Simulation summary

compound; space group; system; expt.; functional; cell volume per atom [Å3/atom]
calcite-type GaBO3; R-3c; -; volume 8.53 Å³/atom (100 K, diffraction); r²SCAN; 8.6
AgCdAlTe3; I-42d; -; -; r²SCAN; 32.2
Mn5Co6Ga; Cmmm; -; -; r²SCAN; 11.4
Hf2Ti3BN4; C2/m; -; -; r²SCAN; 10.8
Sr2Cu3O5; Cmmm, #65; -; -; r2SCAN+rVV10; 13.0
Ga4GeSb2Se; I-42m; -; -; r2SCAN+rVV10; 26.0
YTa2N4; Cmcm, #63; -; -; r²SCAN; 11.7
LiPd4Cd8; I4/mmm, #139; -; -; r²SCAN; 19.6
Pr3Rh2Tl3; P-62m; -; -; r²SCAN; 25.4
beta-NaFeO2-type ZnGeN2; -; -; volume 11.40 Å³/atom (diffraction); r²SCAN; 11.3
PaN; Fm-3m, #225; -; -; r²SCAN; 15.1
BaMg3GeAs; C2/m; no spin; -; r²SCAN; 26.2